gamma-MoC by isotropic Eliashberg theory in PBEsol → isotropic Eliashberg Tc 0.0 K [observed: MoC (phase not stated): superconducting temperature = 14.3 K]
SrYIr4 in F-43m by isotropic Eliashberg theory in PBEsol → isotropic Eliashberg Tc 11.8 K
LuAu3 in I4/mmm, No. 139 by isotropic Eliashberg theory in PBEsol → isotropic Eliashberg Tc 0.0 K
ScTc2 in Fd-3m by isotropic Eliashberg theory in PBEsol → isotropic Eliashberg Tc 12.7 K [observed: ScTc2 (P63/mmc): superconducting temperature = 10.9 K]
Li2AgB in P-3m1, No. 164 by isotropic Eliashberg theory in PBEsol → isotropic Eliashberg Tc 0.0 K
LiScRuGe in F-43m, No. 216 by isotropic Eliashberg theory in PBEsol → isotropic Eliashberg Tc 3.5 K
YBeSi in P6_3/mmc, No. 194 by isotropic Eliashberg theory in PBEsol → isotropic Eliashberg Tc 0.0 K
Zr2TiMoGe2 in Immm, No. 71 by isotropic Eliashberg theory in PBEsol → isotropic Eliashberg Tc 0.0 K
TiMo2C2 in P-3m1, No. 164 by isotropic Eliashberg theory in PBEsol → isotropic Eliashberg Tc 0.4 K
ScMg4 in R-3m, No. 166 by isotropic Eliashberg theory in PBEsol → isotropic Eliashberg Tc 0.0 K
LiCu2Si in Fm-3m, No. 225 by isotropic Eliashberg theory in PBEsol → isotropic Eliashberg Tc 0.0 K
Nb3Te in Pm-3n by isotropic Eliashberg theory in PBEsol → isotropic Eliashberg Tc 2.8 K [observed: superconducting temperature = 2.5 K (A15)]
Tl3Se2 in R-3m, No. 166 by isotropic Eliashberg theory in r2SCAN → isotropic Eliashberg Tc 2.6 K
Ti2NH in P3m1, No. 156 by isotropic Eliashberg theory in PBEsol → isotropic Eliashberg Tc 0.0 K
Th3PbSb2 in P-3m1, No. 164 by isotropic Eliashberg theory in PBEsol → isotropic Eliashberg Tc 0.0 K
BiThTe in P4/nmm, No. 129 by isotropic Eliashberg theory in PBEsol → isotropic Eliashberg Tc 0.0 K
Rh2P in Fm-3m by isotropic Eliashberg theory in PBEsol → isotropic Eliashberg Tc 0.0 K [observed: superconducting temperature = 1.3 K (C1, formula printed as PRh2)]
rock-salt LaO in Fm-3m by isotropic Eliashberg theory in PBEsol → isotropic Eliashberg Tc 2.8 K
LiRuIn2 in Fm-3m, No. 225 by isotropic Eliashberg theory in PBEsol → isotropic Eliashberg Tc 0.0 K
AgAu in P-6m2, No. 187 by isotropic Eliashberg theory in PBEsol → isotropic Eliashberg Tc 0.0 K
Li3Al2 in R-3m, No. 166 by isotropic Eliashberg theory in r2SCAN → isotropic Eliashberg Tc 0.0 K
ZrAu2Zn in P4/mmm, No. 123 by isotropic Eliashberg theory in PBEsol → isotropic Eliashberg Tc 0.8 K
YScIr2 in P4/mmm, No. 123 by isotropic Eliashberg theory in PBEsol → isotropic Eliashberg Tc 0.0 K
SrAu2Si2 in P4/nmm, No. 129 by isotropic Eliashberg theory in PBEsol → isotropic Eliashberg Tc 0.8 K
LiCuH3 in Pm-3m, No. 221 by isotropic Eliashberg theory in PBEsol → isotropic Eliashberg Tc 20.3 K
cubic Laves phase LaRh2 by isotropic Eliashberg theory in PBEsol → isotropic Eliashberg Tc 0.0 K
LaCuAl3 in I4mm by isotropic Eliashberg theory in PBEsol → isotropic Eliashberg Tc 0.0 K
NiAs-type CoSb in P63/mmc by isotropic Eliashberg theory in PBEsol → isotropic Eliashberg Tc 0.0 K [observed: CoSb (FeSe type, P4/nmm): superconducting temperature = 14 K (monolayer film on SrTiO3 substrate, magnetic measurement)]
TaS in P-6m2 by isotropic Eliashberg theory in PBEsol → isotropic Eliashberg Tc 7.2 K
Li2IrN in Immm, No. 71 by isotropic Eliashberg theory in PBEsol → isotropic Eliashberg Tc 0.0 K
Y5GaAl2Si7 in P-6m2, No. 187 by isotropic Eliashberg theory in r2SCAN → isotropic Eliashberg Tc 5.4 K
BaAg2Zn in R-3m by isotropic Eliashberg theory in PBEsol → isotropic Eliashberg Tc 0.3 K